Calculated properties

When Mg2CdSe2Te [Cmc21] (-1% uniaxial strain along [100]) is calculated with DD-RSH-CAM+SOC, the computed direct band gap is 3.151 eV.
When triclinic CaCd<sub>2</sub>Al<sub>2</sub>Se<sub>6</sub> [P1] is calculated with HSE06, the computed direct band gap is 2.668 eV.
When Hf2Sn3S4Se6 [P3m1] is calculated with PBEsol0, the computed direct band gap is 2.363 eV.
We ran PBEsol+D3(BJ) on tetragonal Cd<sub>2</sub>AgAlTe<sub>4</sub> [I-42m] and found that its computed direct band gap is 0.801 eV.
We ran DD-RSH-CAM on rhombohedral NaScAg<sub>2</sub>Cl<sub>6</sub> [R3] (+1.5% biaxial strain in the (0001) plane) and found that its computed direct band gap is 6.312 eV.
When ZrSeH2 [R3m] is calculated with HSEsol, the computed direct band gap is 0.965 eV.
When Hf3SrBaO8 [Cm] is calculated with HSE06, the computed direct band gap is 5.949 eV.
When tetragonal SrCu<sub>2</sub>O<sub>2</sub> [I4<sub>1</sub>/amd] (-0.8% uniaxial strain along [110]) is calculated with PBEsol, the computed direct band gap is 1.677 eV. Experimentally, unstrained SrCu2O2 (I41/amd) has a band gap of 3.3 eV.